Computed values

Crystal  Symmetry  Case  Functional  Remark  Result  measured
Si  C2/m  at 2 GPa  ωB97X  -  calculated smallest direct gap 5.816 eV  Si (phase not stated) at ambient pressure: smallest direct gap = 3.4 eV (4 K)
SnSi7  Cm  +0.8% biaxial strain in the (001) plane  B3PW91  -  calculated smallest direct gap 1.583 eV  -
AgZnPO4  I-4  +0.8% biaxial strain in the (001) plane  hybrid DFT (HSE06)  -  calculated smallest direct gap 4.331 eV; energy relative to the unstrained cell 0.371 meV/atom; mean in-plane stress, positive in tension 0.514 GPa  -
AgHS  Aem2  +1.5% biaxial strain in the (100) plane  evGW0@PBEsol  -  calculated smallest direct gap 3.948 eV  -
SrAcGaO4  I4mm  on the lattice of SrAcAlO4  DFT (r2SCAN)  -  calculated smallest direct gap 4.057 eV  -
Cs2GeP2  Ibam  -3.6% biaxial strain in the (100) plane  DFT (LDA)  -  calculated smallest direct gap 1.291 eV  -
B2PSb  R3m  +2% uniaxial strain along [11-20]  M11-L  -  calculated smallest direct gap 0.867 eV  -
SiGe  P-4m2  +2% uniaxial strain along [100]  hybrid DFT (HSE06)  -  calculated smallest direct gap 0.920 eV  -
Rb4SSe  P4/mmm  +1% biaxial strain in the (001) plane, other dimensions held  DFT (LDA)  -  calculated smallest direct gap 1.600 eV  -
Cd4Hg2S3TeSe2  Cm  -  GW (G0W0@r²SCAN)  -  calculated smallest direct gap 0.715 eV  -
BaTiN2  I-42d  -  TASK  -  calculated smallest direct gap 2.796 eV  -
KLa2NbO6  C2/m  -1.5% biaxial strain in the (010) plane  optB88-vdW  -  calculated smallest direct gap 3.874 eV  -
LiZnPO4  I-4  -  hybrid DFT (HSE06)  -  calculated smallest direct gap 7.058 eV; hole mass (harmonic mean over directions) 2.708 m_e  -
MgZn2S3  P-4m2  -  r²SCAN+D3(BJ)  -  calculated smallest direct gap 3.067 eV  -
Ga6Se5S  P3m1  -  HSE06+D3(BJ)  -  calculated smallest direct gap 1.850 eV; hole mass (harmonic mean over directions) 0.303 m_e; shear modulus (Hill average) 24.09 GPa; Young's modulus (Hill average) 59.67 GPa; elastic constant C11 111.6 GPa; elastic constant C12 28.78 GPa  -
Tl3H2F  I4/mmm  -  DFT (r2SCAN)  -  calculated smallest direct gap 1.019 eV  -
TaTe2H  R3m  -  GW (G0W0@HSE06)  -  calculated smallest direct gap 2.409 eV  -
Pb6S3SeTe2  C2/m  +3.6% shear strain between [010] and [100]  DFT (PBEsol)  -  calculated smallest direct gap 0.291 eV  -
HfSn4S3Se7  P3m1  -  HSEsol  -  calculated smallest direct gap 1.405 eV  -
hexagonal GaP  -  +1.6% uniaxial strain along [11-20], other dimensions held  DD-RSH-CAM  -  calculated smallest direct gap 2.029 eV  GaP (P63mc): band gap = 2.19 eV (nanostructure, film, 10 K, photoluminescence excitation)
InGa4AlNP5  Cm  -  DFT (LDA)  doubtful: the gap is so narrow that the bands may be crossed or inverted  calculated smallest direct gap 0.114 eV  -
BaSrBiVO6  R3  on the lattice of BaSrBiSbO6  hybrid DFT (HSE06)  -  calculated smallest direct gap 3.193 eV  -
Ga2Al2BP5  R3m  +1.5% biaxial strain in the (10-10) plane, other dimensions held  HSEsol  -  calculated smallest direct gap 1.508 eV  -
Lu3Si2N3O4  I-4m2  -  HISS+SOC  -  calculated smallest direct gap 4.589 eV  -